First-principles data

Q: What does r²SCAN give for Ti2K2F4BrCl3 (I4mm)?
A: The density is 2.802 g/cm³, the mean distance to the nearest neighbour is 2.340 Å, the lattice constant a is 5.543 Å, the lattice constant c is 16.83 Å, the mean distance from Cl to its nearest neighbour is 2.441 Å and the mean distance from Br to its nearest neighbour is 2.583 Å.

Q: What does HSE give for AlInCuLiS4 (I-4)?
A: The formation energy is -1.03 eV per atom.

Q: What does HSE give for Zr8AlGa (P4/m)?
A: The elastic constant C33 is 126.6 GPa, the elastic constant C44 is 57.85 GPa, the Poisson's ratio (Hill average) is 0.300, the longitudinal speed of sound in a polycrystal is 4.918 km/s, the transverse speed of sound in a polycrystal is 2.628 km/s and the elastic Debye temperature is 314.0 K.

Task: estimate the RPA@r2SCAN result for IrTa (Cmcm).
Answer: energy relative to the P4/mmm structure 10.16 meV/atom

Task: estimate the BEEF-vdW result for CuAu-ordered copper indium disulfide (P-4m2) (remark: without LO-TO splitting).
Answer: highest zone-center phonon frequency 281 cm⁻¹
In experiments on CuInS2 (I-42d), the highest zone-centre phonon is 328 cm⁻¹ (infrared spectroscopy).

Q: What does GGA-PBEsol give for ordered In0.4Ga0.4Al0.2Sb (I-4m2) (remark: doubtful: the gap is so narrow that the bands may be crossed or inverted)?
A: The computed smallest direct gap is 0.030 eV.

Q: What does optB86b-vdW give for PtGaSi (P4/nmm)?
A: The volume is 16.9 Å³ per atom.

Task: estimate the r2SCAN+D3(BJ) result for Sn3NbS8 (P-3m1) (at 0.5 GPa).
Answer: density of states within about 0.4 eV of the Fermi level 0.287 states/eV per atom